Calculations on TiNbCr2C2 in P4mm with GGA-PBEsol yield an average volume per atom of 11.0 Å^3/atom.

Calculations on Pd₆GeSi₂ in P-6 with GGA-PBE yield an average volume per atom of 14.9 Å^3/atom.

When unstrained CsAuSe (Cmcm) is measured, the volume is 35.34 Å³/atom (diffraction). Calculations on CsAuSe in Cmcm (uniaxial [100] strain of +1.2%) with MACE-MPA-0 (machine-learned potential) (remark: doubtful: it relaxed to a cell whose proportions differ from the given one's by over 8%) yield an average volume per atom of 39.3 Å^3/atom.

When unstrained YNi (Pnma) is measured, the volume is 20.34 Å³/atom (diffraction). With SevenNet-0 (machine-learned potential), we obtain for FeB-type YNi in Pnma (ε_biax = +0.75% in the (100) plane) an average volume per atom of 20.3 Å^3/atom.